Computed values

Within hybrid DFT (HSE06), Zr2TiNi2Si3 (Cmc21) is found to have a cell volume per atom of 14.8 Å³ per atom.
Co3Pd5 (P4/mmm, no. 123) was studied in hybrid DFT (HSE06), where its density of states N(E) averaged over approximately EF ± 0.2 eV equals 0.367 states/eV per atom, its spin polarisation of the electronic states near the Fermi level equals -46.68 % and its maximum local spin moment equals 2.439 μB.
Within hybrid DFT (HSE06), AgSnTlS3 (Cmcm, no. 63) ((001) plane strained biaxially by -1.6%) is found to have an onset of the high-absorption region (α ≥ 10/μm) of 2.183 eV, a reflectance (589 nm) of 35.24 %, a RI at 589 nm of 3.886, a RI at 193 nm of 1.623 and an extinction coefficient κ (λ = 193 nm) of 1.973.
Mn3P (Cmcm) was studied in MACE-MPA-0 (machine-learned potential) (remark: not the ground state), where its cell volume per atom equals 11.5 Å³ per atom. In experiments on Mn3P (I-4), the volume is 12.13 Å³/atom (diffraction).
ordered Zr0.75Ti0.25Sb (P3m1, no. 156) was studied in DFT (r2SCAN), where its density of states N(E) averaged over approximately EF ± 0.4 eV equals 0.558 states/eV per atom.
Al6N5P (R3, no. 146) was studied in HSE06+BSE, where its n(589 nm) with excitonic effects equals 2.380.
ZrMoSn2S8 (C2/m, no. 12) was studied in MACE-MPA-0 (machine-learned potential) (remark: without LO-TO splitting), where its top zone-centre optical mode equals 312 cm⁻¹.
WSnS4 (Cm, no. 8) (with the lattice vectors of WSnSe4) was studied in vdW-DF3-opt2, where its density of states N(E) averaged over approximately EF ± 0.2 eV equals 0.420 states/eV per atom.
Mn5Si2 (C2/m, no. 12) was studied in DFT (r2SCAN) (remark: doubtful), where its ρ_calc equals 6.887 g/cm³, its avg. NN distance rNN equals 2.424 Å, its unit cell dimension a equals 6.900 Å, its cell parameter along the b axis equals 3.988 Å, its cell parameter along the c axis equals 6.242 Å and its lattice parameter β (conventional cell) equals 111.7 deg. Measurements on Mn5Si2 (low-temperature, Mn5Si2 type, P41212) find a density of 6.353 g/cm³.
Within DFT-PBEsol, Mn3FePd4 (P4/mmm, no. 123) (remark: not the ground state) is found to have a bulk modulus B of 163 GPa.
Within rVV10, C18H12N4 (P-1) is found to have a cell volume per atom of 10.5 Å³ per atom. As measured, it has a volume of 11.19 Å³/atom (295 K, diffraction).
Within DFT (r2SCAN), K2SrBe2F8 (R-3m, no. 166) is found to have a cell volume per atom of 13.1 Å³ per atom.
CdI2-type silicon(IV) sulfide was studied in PBEsol+D3(BJ), where its cell volume per atom equals 16.9 Å³ per atom. As measured, SiS2 (I-42d) has a volume of 21.34 Å³/atom (diffraction).
Nb2NiPt (Pmm2, no. 25) (at 2 GPa) was studied in DFT-PBEsol, where its computed VBM–CBM gap equals 0.00 eV.
Within r²SCAN+rVV10, Ti2VPt (Ama2, no. 40) is found to have a density of states N(E) averaged over approximately EF ± 0.2 eV of 0.794 states/eV per atom.
Hf2Cr3Si (P63/mmc, no. 194) was studied in DFT-PBEsol, where its density of states N(E) averaged over approximately EF ± 0.4 eV equals 0.892 states/eV per atom.
Within HISS, MoRu3Ni2 (Amm2, no. 38) ([100] axis strained uniaxially by -2%) is found to have a computed VBM–CBM gap of 0.00 eV.
Within SevenNet-0 (machine-learned potential), Pt2Cu4Al9 (P-3m1, no. 164) is found to have a cell volume per atom of 15.4 Å³ per atom.
Within optPBE-vdW, tungsten(IV) sulfide (WS2) (R-3m, no. 166) is found to have a cell volume per atom of 18.9 Å³ per atom. Experiment gives WS2 (R3m) a volume of 17.74 Å³/atom (diffraction).
GePb2 (P-3m1, no. 164) was studied in DFT-PBEsol, where its cell volume per atom equals 27.5 Å³ per atom.
metallic silver (Ag) (Fm-3m, no. 225) ((110) plane strained biaxially by -1.5%) was studied in DFT (r2SCAN), where its ρ_calc equals 10.52 g/cm³, its avg. NN distance rNN equals 2.859 Å, its minimum first-shell coordination distance d_min of Ag equals 2.859 Å, its maximum first-shell bond length around silver equals 2.947 Å and its strain perpendicular to the (110) plane equals 1.535 %. In the lab, unstrained Ag (cubic, Fm-3m) shows a density of 10.49 g/cm³.
gray arsenic was studied in DFT (LDA), where its softest optical mode frequency at q = 0 (negative if unstable) equals 165.2 cm⁻¹.
Ru5RhAl6 (Cmmm, no. 65) was studied in rev-vdW-DF2, where its computed VBM–CBM gap equals 0.00 eV.
Fe3TlCd2 (P4/mmm, no. 123) was studied in SevenNet-l3i5 (machine-learned potential), where its Voigt–Reuss–Hill shear modulus equals 33.14 GPa, its Hill-averaged Young's modulus equals 91.68 GPa, its single-crystal elastic constant C11 equals 162.5 GPa, its single-crystal elastic constant C12 equals 108.7 GPa, its single-crystal elastic constant C13 equals 120.4 GPa and its single-crystal elastic constant C33 equals 156.1 GPa.
CdCu7O8 (P3m1, no. 156) was studied in MACE-MPA-0 (machine-learned potential), where its Voigt–Reuss–Hill shear modulus equals 14.52 GPa, its Hill-averaged Young's modulus equals 41.87 GPa, its single-crystal elastic constant C11 equals 144.6 GPa, its single-crystal elastic constant C12 equals 123.2 GPa, its single-crystal elastic constant C13 equals 97.28 GPa and its single-crystal elastic constant C33 equals 157.3 GPa.
W3Pb (Pm-3n, no. 223) ((111) plane strained biaxially by +0.5%) was studied in DFT (r2SCAN), where its reflectance (589 nm) equals 55.00 %, its RI at 589 nm equals 4.560, its extinction coefficient κ (λ = 589 nm) equals 3.102, its RI at 193 nm equals 1.874 and its extinction coefficient κ (λ = 193 nm) equals 2.337.
BiSbTe (Pnma, no. 62) (with the lattice vectors of BiAsTe) was studied in DFT (r2SCAN), where its density of states N(E) averaged over approximately EF ± 0.4 eV equals 0.147 states/eV per atom, its Voigt–Reuss–Hill shear modulus equals 20.60 GPa, its Hill-averaged Young's modulus equals 51.99 GPa, its Poisson's ratio (Voigt–Reuss–Hill average) equals 0.262, its longitudinal sound velocity vl (polycrystalline) equals 2.821 km/s and its transverse elastic wave velocity in the polycrystal equals 1.603 km/s.
Ti3Mo4 (I4/mmm, no. 139) was studied in PET-MAD-S 1.6 (machine-learned potential) (remark: without LO-TO splitting), where its top zone-centre optical mode equals 278 cm⁻¹.
Pb2CdSnS4 (R3m, no. 160) was studied in PET-MAD-S 1.6 (machine-learned potential), where its formation energy per atom equals -0.63 eV/atom.
T-phase bismuth iron oxide ([100] axis strained uniaxially by -1.5%) was studied in r²SCAN+rVV10, where its effective mass of electrons equals 1.65 m_e.
C3H5NS2 (P-1, no. 2) (at 6 GPa) was studied in PBE0, where its computed VBM–CBM gap equals 4.11 eV.
Within MN15-L, CsCl-type cobalt monosilicide (AFM, alternating (001) planes) is found to have a computed VBM–CBM gap of 0.00 eV.